DFT results

Formula	Symmetry	Case	Functional	Remark	Result	lab value
Ti$_{4}$AuAg	P4/mmm, #123	-	BEEF-vdW	-	formation energy from the elements -0.16 eV/atom	-
Rh$_{8}$PdPt	P4/m, #83	-	r²SCAN	-	formation energy from the elements 0.02 eV/atom	-
Sc$_{4}$HfTiIn$_{6}$	I4/mmm, #139	under biaxial strain of +1.5% in the (001) plane	GGA-PBEsol	doubtful: two programs disagree under PBEsol	electronic DOS in a window of about ±0.4 eV centered on the Fermi energy 0.788 states/eV per atom	-
SrMg$_{5}$As$_{4}$	P$\bar{3}$m1, #164	-	GGA-PBEsol	-	theoretical direct gap E$_{g}$,dir 1.110 eV	-
Ba$_{2}$Lu$_{2}$O$_{5}$	P4/mmm, #123	at a pressure of 12 GPa	DSH+SOC	-	theoretical energy band gap 4.75 eV	-
bismuth oxyselenide	I4/mmm, #139	-	WC	-	lowest zone-centre optic mode frequency (negative when imaginary) 54.84 cm^-1	-
InGa2Al2P5	Cm	-	evGW@r²SCAN	-	theoretical direct gap E$_{g}$,dir 2.419 eV	-
ScTiRu	P$\bar{6}$2m, #189	-	GGA-PBEsol	-	volume per atom 17.3 A^3/atom	-
CsAg2RhCl6	R-3	-	MACE-MPA-0 (machine-learned potential)	without LO-TO splitting	top zone-centre optical mode 289 cm^-1	-
ilmenite-type MgGeO3	R-3	-3% uniaxial strain along [0001]	WC	-	theoretical energy band gap 3.44 eV	unstrained MgGeO3 (Pbca): optical gap = 5.68 eV (polycrystal, 295 K, diffuse reflectance)
Cs$_{2}$TaOBr$_{4}$Cl	I4mm, #107	-	r²SCAN	doubtful	electron effective mass m* 1.32 m0	-
AgAl$_{2}$AsTe$_{2}$	I$\bar{4}$m2, #119	-	PET-MAD-S 1.6 (machine-learned potential)	-	elastic constant C$_{44}$ 25.24 GPa; isotropic Poisson ratio (VRH) 0.317; isotropic aggregate V$_{P}$ 4.072 km s⁻¹; transverse wave speed c$_{T}$ in a polycrystalline solid 2.110 km s⁻¹; Θ$_{D}$ (elastic) 231.6 K	-